DFT (PBEsol) predicts that AlAs2Ga2P (space group Imm2) has a mean atomic volume of 21.9 Å3/atom.
DFT (PBEsol) gives a neutral Vac_Hf center in Al3Hf2Zr2 (space group Cmmm) (28-atom cell) a D(E) averaged from about 0.4 eV below to about 0.4 eV above E_F of 0.688 states/eV per atom.
HSE06 hybrid DFT gives CrPt3 (space group P63/mmc) (remark: doubtful: it includes the strain energy of another functional's geometry) an enthalpy of formation of -0.34 eV atom⁻¹.
TASK gives a neutral Zr vacancy in HfZrN2O (space group I4mm) (25-atom cell) a net spin magnetization integrated over the cell of 4.004 Bohr magnetons and a largest local spin magnetic moment μ_spin of 0.530 Bohr magnetons.
r2SCAN meta-GGA gives InNiTiZn (space group F-43m) a D(E) averaged from about 0.2 eV below to about 0.2 eV above E_F of 0.497 states/eV per atom and an avg. Fermi velocity v_F of 4.110 10⁵ m/s.
revTPSS gives AlB2-type B2Cr a D(E) averaged from about 0.4 eV below to about 0.4 eV above E_F of 0.558 states/eV per atom, a spin polarization near the Fermi level of 46.50 % and a largest local spin magnetic moment μ_spin of 1.686 Bohr magnetons. As measured, it has an ordered moment of 0.5 μB (hexagonal C32 (AlB2-type), single crystal, for Cr, neutron scattering).
SOGGA11 gives Al2As6BGaIn2 (space group Cm) (remark: doubtful: the gap is so narrow that the bands may be crossed or inverted) a theoretical band gap of 0.11 eV.
DFT-LDA gives an As2BaCa(11-20) slab (space group P-6m2) (7.1 Å film) (remark: doubtful: it includes the strain energy of another functional's geometry) a surface energy per unit area of 0.81 J/m2.